Simulation summary

IrRu in R-3m, no. 166; AM05; calculated energy gap: 0.00 eV
COSc₂ in R-3m, no. 166, -0.8% isotropic strain within the (0001) plane; LAK (remark: doubtful: so small a gap may close between the k-points); calculated energy gap: 0.06 eV
Cu₂MgSnTe₄ in I-4, no. 82, -1.5% uniaxial deformation along [001]; PBE+U (remark: doubtful: the gap is so narrow that the bands may be crossed or inverted); calculated energy gap: 0.14 eV
Ge₂N₈Si₃Sn in Pm, no. 6, at 15 GPa; SCAN; calculated energy gap: 3.01 eV
pyrite-type O₂Sn, (111) in-plane biaxial strain of +2%, no out-of-plane cell relaxation; PBE0@PBE; calculated energy gap: 1.65 eV; vs lab value: unstrained O2Sn (phase not stated): band gap = 3.5 eV (before swift heavy ion irradiation)
GePd₂ in P6₃/mmc, no. 194, keeping the Ni₂Ge lattice; DFT (PBEsol); calculated energy gap: 0.00 eV
TiW6 in Fmmm; r2SCAN meta-GGA; calculated energy gap: 0.00 eV
Be₃HgS₂Se₂ in P3m1, no. 156; HSE06@PBE; calculated energy gap: 2.42 eV
IrCu2Al3 in Fmm2; DFT (PBE); calculated energy gap: 0.00 eV
N₂TiZr in P4/mmm, no. 123, -0.5% isotropic strain within the (110) plane; SCAN; calculated energy gap: 0.00 eV
AlLaO₃ in I4/mcm, no. 140, (001) in-plane biaxial strain of +3%, no out-of-plane cell relaxation; PBE0@PBE; calculated energy gap: 6.11 eV; vs lab value: unstrained AlLaO3 (perovskite): band gap = 5.6 eV (d-state bandgap)
brookite O₂Ti; B3LYP; calculated energy gap: 4.14 eV; vs lab value: band gap = 3.0 eV (brookite)
Mg₄S₂SeTe in Imma, no. 74, Imma-ordered, unlike-pair fraction 62%; HSE06@PBE; calculated energy gap: 1.52 eV
vacancy-ordered double perovskite Cl₆Cs₂Te, uniaxial [110] strain of -2.4%, laterally clamped; RPBE+D3(BJ); calculated energy gap: 2.71 eV; vs lab value: unstrained Cl6Cs2Te (Fm-3m): optical gap = 2.51 eV (powder, optical absorption edge)
GaN₂Sc in R-3m, no. 166; DFT (PBE); calculated energy gap: 1.47 eV
AlBNP in P3m1, no. 156, +2% isotropic strain within the (0001) plane; HSE06@PBE; calculated energy gap: 2.01 eV
GeO₄Sn in Cmmm, no. 65, +1% uniaxial deformation along [001]; DFT-LDA; calculated energy gap: 1.14 eV
cubic perovskite AgNbO₃; GW (G0W0@LDA); calculated energy gap: 2.63 eV; vs lab value: AgNbO3 (Pbcm): band gap = 2.8 eV (polycrystal, UV-vis absorption)
BGa₂N₂Sb in P3m1, no. 156; LAK; calculated energy gap: 0.00 eV
W2Mo2SSe7 in P3m1, -0.8% biaxial strain in the (0001) plane; GFN1-xTB (tight binding); calculated energy gap: 0.63 eV
Hf₄Se₇Te in Cm, no. 8, keeping the Pt₄Se₇Te lattice; HSE06 hybrid DFT; calculated energy gap: 0.00 eV
Au₃Bi₂Ga₃ in Pmm2, no. 25; PW91; calculated energy gap: 0.00 eV
YSnSbS4, sheet, on the lattice of ScSnSbS4; GLLB-SC; calculated energy gap: 1.74 eV
In2SeS in P-6m2, +1.5% biaxial strain in the (0001) plane; PBE0@PBE; calculated energy gap: 1.56 eV